DFT results

GGA-PBEsol run on ordered Cd0.4Zn0.6Se0.4Te0.6 (No. 8), substitutional iodine impurity at the selenium site (I_Se) (next to 2 Cd and 2 Zn), 1 in 6 finished: theoretical width of the largest electronic gap close to E_F = 0.782 eV, theoretical gap between the highest occupied and lowest unoccupied levels = 0.000 eV
r²SCAN+D3(BJ)-ATM run on wolframite-type magnesium molybdate, substitutional silicon impurity at the magnesium site (Si_Mg), 12.5% Si finished: theoretical width of the largest electronic gap close to E_F = 2.264 eV, theoretical gap between the highest occupied and lowest unoccupied levels = 0.235 eV [expt.: undoped MgMoO4 (C2/m): band gap 4.97 eV (single crystal, optical absorption edge)]
HSE03 run on sphalerite zinc telluride, substitutional tantalum impurity at the zinc site (Ta_Zn), 1 in 16 finished: theoretical width of the largest electronic gap close to E_F = 1.393 eV, net spin magnetization integrated over the cell = 3 μB, maximum local spin moment = 1.310 μB [expt.: undoped ZnTe (cubic, F-43m): band gap 2.28 eV (300 K, direct)]
HSE run on Sb4Te3 (No. 166) (remark: doubtful) finished: theoretical width of the largest electronic gap close to E_F = 0.279 eV, theoretical gap between the highest occupied and lowest unoccupied levels = 0.279 eV
HSE run on Hf3SiO8 (P-43m), neutral O vacancy (3-fold site), 48-atom cell finished: theoretical width of the largest electronic gap close to E_F = 3.178 eV, theoretical gap between the highest occupied and lowest unoccupied levels = 2.706 eV
r²SCAN run on potassium perrhenate (KReO4) (No. 88), neutral potassium vacancy (V_K), 24-atom cell finished: theoretical width of the largest electronic gap close to E_F = 4.370 eV, theoretical gap between the highest occupied and lowest unoccupied levels = 0.000 eV
HSE run on In3Ga2Al3As8 (Cm), Se substituting for As (site 4 of 8), 1 in 24 finished: theoretical width of the largest electronic gap close to E_F = 0.520 eV, theoretical gap between the highest occupied and lowest unoccupied levels = 0.000 eV
HSE run on magnesium hafnate (MgHfO3) (No. 148), neutral interstitial xenon (Xe_i), 70-atom cell finished: theoretical width of the largest electronic gap close to E_F = 5.280 eV, theoretical gap between the highest occupied and lowest unoccupied levels = 5.280 eV
r²SCAN run on MgCd3Se2Te2 (P3m1), Cl substituting for Se (site 1 of 4), 1 in 12 (remark: doubtful: the moment doesn't fit the electron count, so bands are partly filled on this k-mesh) finished: theoretical width of the largest electronic gap close to E_F = 0.637 eV, theoretical gap between the highest occupied and lowest unoccupied levels = 0.000 eV
HISS run on chalcopyrite magnesium silicon arsenide (No. 122), substitutional selenium impurity at the silicon site (Se_Si), 1 in 8 (remark: doubtful) finished: theoretical width of the largest electronic gap close to E_F = 0.724 eV [expt.: undoped MgSiAs2 (I-42d): optical gap 1.83 eV (at an unstated temperature)]
r²SCAN0 run on RuLuNaH6 (No. 216), substitutional hafnium impurity at the lutetium site (Hf_Lu), 1 in 4 finished: theoretical width of the largest electronic gap close to E_F = 4.065 eV, theoretical gap between the highest occupied and lowest unoccupied levels = 0.000 eV
DD-r²SCANH run on BiSrLi (No. 62) finished: theoretical width of the largest electronic gap close to E_F = 1.356 eV, theoretical gap between the highest occupied and lowest unoccupied levels = 1.356 eV
HISS run on monoclinic zinc molybdate finished: theoretical width of the largest electronic gap close to E_F = 4.502 eV, theoretical gap between the highest occupied and lowest unoccupied levels = 4.502 eV [expt.: band gap 3.22 eV (wolframite)]
DD-PBE0 run on ordered Y3Ta0.5Nb0.5O7 (No. 12), neutral niobium self-interstitial (Nb_i), 44-atom cell (remark: doubtful) finished: theoretical width of the largest electronic gap close to E_F = 2.521 eV
OFR2 run on B4PAs2Sb (Cm) finished: theoretical width of the largest electronic gap close to E_F = 0.821 eV, theoretical gap between the highest occupied and lowest unoccupied levels = 0.821 eV
HSE06+D3(BJ) run on ordered AlTeBr0.5I0.5 (No. 8), substitutional bismuth impurity at the tellurium site (Bi_Te) (site 1 of 2), 1 in 12 finished: theoretical width of the largest electronic gap close to E_F = 2.080 eV, theoretical gap between the highest occupied and lowest unoccupied levels = 0.000 eV
HSE run on coesite (silica), substitutional zinc impurity at the silicon site (Zn_Si) (site 1 of 2), 1 in 8 finished: theoretical width of the largest electronic gap close to E_F = 5.160 eV, theoretical gap between the highest occupied and lowest unoccupied levels = 0.801 eV, net spin magnetization integrated over the cell = 2 μB, maximum local spin moment = 0.595 μB [expt.: undoped SiO2 (quartz, P3121): band gap 9.0 eV (approximate)]
HISS run on Sn2Sr3O7 (No. 63), substitutional hydrogen impurity at the oxygen site (H_O) (site 1 of 4), 1 in 28 finished: theoretical width of the largest electronic gap close to E_F = 4.032 eV, theoretical gap between the highest occupied and lowest unoccupied levels = 1.056 eV, net spin magnetization integrated over the cell = 1 μB, maximum local spin moment = 0.109 μB
HSE run on M'-yttrium tantalate (No. 13), substitutional selenium impurity at the oxygen site (Se_O) (4-fold site), 3.12% Se finished: theoretical width of the largest electronic gap close to E_F = 4.637 eV, theoretical gap between the highest occupied and lowest unoccupied levels = 4.637 eV [expt.: YTaO4 (P2/c): optical gap 5.1 eV (at an unstated temperature, from absorption and luminescence, on a powder)]
LDA run on Al4CN2O (I-42m), neutral C-on-N antisite, 40-atom cell finished: theoretical width of the largest electronic gap close to E_F = 1.494 eV, theoretical gap between the highest occupied and lowest unoccupied levels = 0.157 eV
evGW0@r²SCAN run on tantalum pentoxide (Ta2O5) (No. 59), substitutional chromium impurity at the tantalum site (Cr_Ta), 25% Cr finished: theoretical width of the largest electronic gap close to E_F = 2.827 eV, theoretical gap between the highest occupied and lowest unoccupied levels = 2.827 eV [expt.: undoped Ta2O5 (phase not stated): band gap 4.0 eV (approximate)]
rVV10 run on CdCa2I6 (No. 162), neutral calcium vacancy (V_Ca), 27-atom cell finished: theoretical width of the largest electronic gap close to E_F = 1.594 eV, theoretical gap between the highest occupied and lowest unoccupied levels = 0.149 eV
LDA run on wurtz-stannite CdCu2SiSe4 finished: theoretical width of the largest electronic gap close to E_F = 0.347 eV, theoretical gap between the highest occupied and lowest unoccupied levels = 0.347 eV
HSE run on TaCrSr2O6 (No. 87), neutral strontium vacancy (V_Sr), 30-atom cell (remark: not the ground state; doubtful: the run may have ended in a false, metastable or unconverged electronic or spin state) finished: theoretical width of the largest electronic gap close to E_F = 1.359 eV, theoretical gap between the highest occupied and lowest unoccupied levels = 0.000 eV, maximum local spin moment = 2.484 μB
GAM run on orthorhombic copper germanate (No. 51), substitutional bromine impurity at the oxygen site (Br_O) (3-fold site), 1 in 18 (remark: not the ground state; doubtful: the moment doesn't fit the electron count, so bands are partly filled on this k-mesh) finished: theoretical width of the largest electronic gap close to E_F = 0.504 eV, theoretical gap between the highest occupied and lowest unoccupied levels = 0.000 eV [expt.: undoped CuGeO3 (orthorhombic chain germanate, Pmma): band gap 3.5 eV (optical absorption)]
HSE06+D3(BJ) run on ordered InSe0.75S0.25 (No. 164), neutral selenium vacancy (V_Se) (site 2 of 3), 48-atom cell finished: theoretical width of the largest electronic gap close to E_F = 1.040 eV, theoretical gap between the highest occupied and lowest unoccupied levels = 1.040 eV
DD-RSH-CAM run on ordered In0.4Al0.6P (No. 119), substitutional tin impurity at the phosphorus site (Sn_P) (next to 4 In), 1 in 25 finished: theoretical width of the largest electronic gap close to E_F = 1.254 eV, theoretical gap between the highest occupied and lowest unoccupied levels = 0.000 eV, net spin magnetization integrated over the cell = 1 μB, maximum local spin moment = 0.210 μB
HSE run on Al2HgS4 (No. 82) finished: theoretical width of the largest electronic gap close to E_F = 3.139 eV, theoretical gap between the highest occupied and lowest unoccupied levels = 3.139 eV
PBEsol+D3 run on CuLaSrSe3 (No. 2) finished: theoretical width of the largest electronic gap close to E_F = 0.656 eV, theoretical gap between the highest occupied and lowest unoccupied levels = 0.656 eV
HSE run on zinc peroxide (ZnO2) (No. 205), substitutional niobium impurity at the zinc site (Nb_Zn), 1 in 8 (remark: doubtful) finished: theoretical width of the largest electronic gap close to E_F = 1.813 eV [expt.: ZnO2 (Pa-3): band gap 4.6 eV (nanostructure, optical absorption)]
HSE run on YKGeS4 (No. 4), substitutional phosphorus impurity at the sulfur site (P_S) (site 3 of 4), 1 in 16 finished: theoretical width of the largest electronic gap close to E_F = 1.389 eV, theoretical gap between the highest occupied and lowest unoccupied levels = 1.266 eV, net spin magnetization integrated over the cell = 1 μB, maximum local spin moment = 0.374 μB [expt.: undoped YKGeS4 (P21): band gap 3.15 eV]
r²SCAN run on indium(III) telluride (In2Te3) (No. 8), substitutional sulfur impurity at the tellurium site (S_Te) (3-fold site), 1 in 21 finished: theoretical width of the largest electronic gap close to E_F = 0.504 eV, theoretical gap between the highest occupied and lowest unoccupied levels = 0.504 eV [expt.: undoped In2Te3 (F-43m): band gap 1.2 eV]